First-principles data

According to SevenNet-0 (machine-learned potential), Ca2 O6 Sn1 Ti1 (space group P4/mmm) (remark: without LO-TO splitting) has a maximum zone-center phonon frequency (no LO-TO splitting) of 786 1/cm.
According to DFT-PBEsol, Ge1 Mo1 Si1 (space group P2_1/m) has a mean density of states in a window of roughly ±0.4 eV centred on EF of 0.132 states/eV per atom.
According to PBE+D3(BJ), In4 P3 Sb1 (space group P-43m) has a B0 of 57 GPa.
According to DFT-PBEsol, La1 O3 Y1 (space group P2_1/m) has a softest optical mode frequency at q = 0 (negative if unstable) of 91.79 1/cm, an average electronic part of the relative permittivity of 4.714 and a polarization-averaged long-wavelength refractive index of 2.171.
According to DFT-PBE, PbSi3C4 (space group P3m1) has an elastic stiffness constant C13 of 52.62 GPa, an elastic stiffness constant C33 of 421.7 GPa and an elastic stiffness constant C44 of 102.9 GPa.
At the PBE+D3(BJ) level, thortveitite-type In2Si2O7 (+0.75% biaxial strain in the (100) plane) shows a V/N of 12.4 Å3/atom. Experimentally, unstrained In2Si2O7 (C2/m) has a volume of 11.89 Å³/atom (300 K, diffraction).
According to MACE-MPA-0 (machine-learned potential), tetragonal rutile VO2 (-2% biaxial strain in the (001) plane) (remark: doubtful: it relaxed to a cell whose proportions differ from the given one's by over 8%) has a strain energy per atom of 7.672 meV/atom and a mean in-plane normal stress in the tension-positive convention of -6.179 GPa.
At the DFT-HSE06 level, a nanosheet of Cl6 Cr1 V1 (-1% uniaxial strain in its plane, at right angles to a shortest lattice vector) shows an IP of 7.83 eV.
According to BLYP, rutile NbO2 has a mean density of states in a window of roughly ±0.2 eV centred on EF of 0.577 states/eV per atom.
According to MACE-MPA-0 (machine-learned potential), Ga4 Mg1 O8 Zn1 (space group F-43m) has a formation enthalpy of -2.11 eV per atom.
According to DFT-PBE, Pd1 Si2 Zr1 (space group P4/mmm) (on the lattice of ZrNiSi2) has a mean density of states in a window of roughly ±0.2 eV centred on EF of 0.409 states/eV per atom and an average band velocity magnitude at EF of 5.537 10⁵ m/s.
According to DFT-PBEsol, NaNbO3 (space group R3c) (+1.6% biaxial strain in the (0001) plane) has a lattice parameter a of 5.571 Å, a c lattice constant of 13.56 Å, a mass per unit volume of 4.479 g/cc, an average distance from each atom to its closest neighbor of 2.012 Å, a shortest Na–X distance (X in the first shell) of 2.482 Å and a maximum first-shell bond length around sodium of 2.560 Å. In the lab, unstrained NaNbO3 (R3c) shows a = 5.481, c = 13.685 Å (12 K, neutron powder diffraction). In the lab, unstrained NaNbO3 (lueshite, Pbcm) shows a density of 4.44 g/cm³.
At the DFT-PBE level, HfSe2 (space group I-42d) shows a B0 of 7 GPa.
According to DFT-PBE, Cd2HfTiO6 (space group R3) (on the lattice of Cd2HfZrO6) has an average distance from each atom to its closest neighbor of 2.047 Å and a mean distance between the titanium site and the 6 closest atoms of 2.035 Å.
According to DFT-PBEsol, C36 TiCo2 (space group P63/mmc) (-1% uniaxial strain along [0001]) has an average transverse strain of 0.272 %.
According to DFT-PBE, Mo1 O6 W1 (space group P4/mmm) (at 2.5 GPa) (remark: doubtful) has a mean density of states in a window of roughly ±0.2 eV centred on EF of 0.064 states/eV per atom.
According to PET-OMat-S (machine-learned potential), Al2 Ge2 S5 (space group P-3m1) (remark: doubtful: it includes the strain energy of another functional's geometry) has a formation enthalpy of -0.62 eV per atom.
At the DFT (LDA) level, WSiC2 (space group P3m1) shows a V/N of 11.3 Å3/atom.
According to DFT-PBE, Ir5CoAl6 (space group Cmmm) (+2% uniaxial strain along [100]) has a maximum first-shell bond length around cobalt of 2.599 Å and an average transverse strain of -0.496 %.
At the PET-OMat-S (machine-learned potential) level, Ga1 In2 Sb3 (space group P3m1) shows a V/N of 34.4 Å3/atom.
According to PW91, As1 Ca1 Cd1 Cl1 (space group P-6m2) has a formation enthalpy of -1.17 eV per atom.
According to DFT-PBE, Hf1 N2 Nb1 (space group P-6m2) (+1.5% biaxial strain in the (0001) plane) has a V/N of 11.5 Å3/atom.
According to DFT-PBEsol, Cd2 S1 Se1 (space group P4/mmm) has a B0 of 79 GPa.
According to PBE+D3(BJ), Nb1 Re3 S4 Se4 (space group Pm) has a computed bandgap energy of 0.00 eV.
According to WC, half-Heusler TaFeSb (-0.5% biaxial strain in the (001) plane) has a V/N of 17.0 Å3/atom.
At the DFT-PBEsol level, Ge2 Ni6 P1 (space group P-62m) (+2% biaxial strain in the (0001) plane) shows a mean density of states in a window of roughly ±0.2 eV centred on EF of 0.218 states/eV per atom, a strain energy per atom of 3.932 meV/atom and a mean in-plane normal stress in the tension-positive convention of 2.244 GPa.
At the DFT-PBE level, Mn1 O3 Sr1 (space group I4/mcm) shows a net magnetization of 0.00 μB per atom.
According to GLLB-SC, Pt1 S4 Sn1 (space group P2/m) (+2% biaxial strain in the (001) plane) has an effective mass of electrons of 0.56 m_0.
According to DFT (LDA), InSc2AlN4 (space group P-4m2) has an effective mass of electrons of 0.33 m_0.
According to DFT-PBEsol, Ga5P4As (space group R3m) has a hole eff. mass (directional harmonic avg.) of 0.196 m_0.
At the DFT-PBEsol level, Al3 Ga1 In2 N6 (space group Cm) (-1.5% biaxial strain in the (001) plane) shows a strain energy per atom of 5.554 meV/atom and a mean in-plane normal stress in the tension-positive convention of -4.849 GPa.
At the DFT (LDA) level, Co1 S3 Sb1 (space group P4mm) shows a mean density of states in a window of roughly ±0.2 eV centred on EF of 0.779 states/eV per atom.